Simulation summary

CdZnSeTe in #156; GGA-PBE; calculated band gap: 0.62 eV
KNi2O4Rb3 in Amm2, -2.4% biaxial strain in the (001) plane; HSE; calculated band gap: 3.74 eV
Pb$_{2}$Hg$_{2}$Se$_{3}$Te in #6; HSEsol; calculated band gap: 1.15 eV
Al$_{5}$InWO$_{12}$ in #1, +1% biaxial strain in the (001) plane, other dimensions held; HSE06@PBE; calculated band gap: 4.70 eV
AgMg$_{2}$OH$_{3}$ in #123; RPBE; calculated band gap: 0.00 eV
NaLiSO in #156, at 20 GPa; PBEsol+D3; calculated band gap: 0.00 eV
InGaAlP3 in Cm; HSE06@PBE; calculated band gap: 2.20 eV
Ag3In2CoO6 in C2/m; HSE03; calculated band gap: 1.94 eV
ordered Ge$_{0.75}$Si$_{0.25}$O$_{2}$ in #5, +2% biaxial strain in the (001) plane; r²SCAN; calculated band gap: 4.45 eV
alpha-gallium sesquioxide, +2% uniaxial strain along [0001], other dimensions held; GGA-PBEsol; calculated band gap: 2.55 eV; vs observed: unstrained Ga2O3 (α, corundum, R-3c): band gap = 5.1 eV
MgHgS2 in P-4m2, -3.6% biaxial strain in the (001) plane, other dimensions held; HSE06@PBE; calculated band gap: 2.32 eV
Cd4SSe2Te in Pm; HSE06@PBE; calculated band gap: 0.95 eV
InAlO$_{3}$ in #146, +0.75% biaxial strain in the (0001) plane; DFT-LDA; calculated band gap: 2.31 eV
Hf$_{3}$S$_{4}$Se$_{2}$ in #164, +0.75% shear strain between [0001] and [1-100]; rev-vdW-DF2; calculated band gap: 0.15 eV
Ba3ZrTi2O9 in Cmm2; GGA-PBEsol; calculated band gap: 2.11 eV
HfSSe in #156, -3.6% biaxial strain in the (0001) plane; HSE (remark: doubtful: the step to a band edge, which was taken from another method's bands, may not hold here); calculated band gap: 0.57 eV
BaAlBO$_{3}$F$_{2}$ in #190, -1.5% biaxial strain in the (0001) plane, other dimensions held; PBE0@PBE; calculated band gap: 9.26 eV; vs observed: unstrained BaAlBO3F2 (P-62c): optical gap = 7.52 eV (UV absorption edge)
CsInCl$_{4}$ in #137, at 4 GPa; HSE; calculated band gap: 4.97 eV
4H-carborundum, +0.8% uniaxial strain along [1-100]; r²SCAN; calculated band gap: 2.56 eV; vs observed: unstrained SiC (4H polytype, P63mc): band gap = 3.26 eV
In$_{6}$NBr$_{3}$ in #225; PBE+D4; calculated band gap: 0.00 eV
InGa$_{2}$PAs$_{2}$ in #156; PBE+D3; calculated band gap: 0.00 eV
Sr$_{2}$SnTiO$_{6}$ in #123, started as P4/mmm; B3LYP; calculated band gap: 3.63 eV
In$_{2}$AlN$_{3}$ in #71; HSE; calculated band gap: 2.00 eV
Zr$_{3}$CN$_{2}$ in #164, -2% biaxial strain in the (0001) plane; GGA-PBEsol; calculated band gap: 0.00 eV